Benchmark for GdScS3 (Pnma)

### Volume
| source | value | notes |
|---|---|---|
| HSE06 | 21.53 Å³/atom | calculated |
| LDA | 20.1 Å³/atom | calculated |
| PBEsol | 20.71 Å³/atom | calculated |
| PBE | 21.69 Å³/atom | calculated |
| revPBE+D3 | 20.49 Å³/atom | calculated |
| vdW-DF2 | 23.08 Å³/atom | calculated |
| r2SCAN | 21.57 Å³/atom | calculated |
| PBE0 | 21.52 Å³/atom | calculated |
| B3LYP | 22.43 Å³/atom | calculated |
| rev-vdW-DF2 | 21.21 Å³/atom | calculated |
| r2SCAN+D3 | 21.19 Å³/atom | calculated |
| r2SCAN+D4 | 21.33 Å³/atom | calculated |
| AM05 | 20.87 Å³/atom | calculated |
| revPBE | 22.24 Å³/atom | calculated |
| measured | 21.24 Å³/atom | diffraction |

### Band gap
| source | value | notes |
|---|---|---|
| PBE | 1.24 eV | calculated |
| r2SCANh, on the r2SCAN structure | 2.79 eV | calculated |
| r2SCAN | 2.09 eV | calculated |
| r2SCANh | 2.79 eV | calculated |
| PBEsol | 1.13 eV | calculated |
| BEEF-vdW | 1.08 eV | calculated |
| vdW-DF-cx | 1.15 eV | calculated |
| LDA | 1.06 eV | calculated |
| revPBE+D3 | 1.25 eV | calculated |
| vdW-DF3-opt2 | 1.11 eV | calculated |
| B3LYP | 3.28 eV | calculated |
| HSE06 | 2.80 eV | calculated |
| TASK, on the r2SCAN structure | 2.62 eV | calculated |
| PBE0 | 3.52 eV | calculated |
| measured | 2.1 eV | optical band gap |